Simulation summary

| Formula | Space group | Case | Functional | Result | experiment |
|---|---|---|---|---|---|
| β-Si3N4 | P63/m | +1% uniaxial strain along [0001] | GFN1-xTB (tight binding) | volume 11 Å³ per atom | unstrained Si3N4 (P63/m): volume 10.39 Å³/atom (150 K, diffraction) |
| L12 MnNi3 | Pm-3m | - | HSE06 hybrid DFT | magnetic moment 1.5 μB per atom | saturation moment per atom 1.1 μB (Cu3Au type, 0 K, ordered) |
| tetragonal Cs1 O4 Os1 Rb1 | I-4 | - | r2SCAN meta-GGA | calculated band gap 1.7 eV | - |
| trigonal Al1 Ga1 S1 Se1 | P3m1 | - | PET-MAD-S 1.6+D3(BJ) (machine-learned potential) | volume 23 Å³ per atom | - |